First-principles data

HSE run on sodium cerium thorium telluride (Na₃Ce₂ThTe₆) in #12 finished: calculated bandgap energy = 0.00 eV
r²SCAN+rVV10 run on ordered Cs₂.₅Li₀.₅As in #194 finished: NN Li–As separation = 2.44 angstrom, NN Cs–As separation = 3.61 angstrom, NN Cs–Li separation = 3.61 angstrom
r²SCAN+rVV10 shifted to the HSE06 gap run on Np₂H₂IBr₃ in #156 finished: direct absorption onset at α = 1 μm⁻¹ = 3.26 eV, calculated offset of the absorption onset above the band gap = 0.05 eV, direct absorption onset at α = 10 μm⁻¹ = 3.33 eV, α_dir(589 nm) = 0.00 per μm, limiting efficiency of a 0.5-micrometre-thick solar cell based on the direct absorption spectrum = 2.4 %
r²SCAN + spin-orbit coupling run on thiospinel CuFeCr₄S₈ finished: spin part of the magnetisation = 0.34 T [experimental value: Fe0.5Cu0.5Cr2S4 (alloy, F-43m): saturation moment per atom = 0.4571 μB (4 K, SQUID magnetometry)]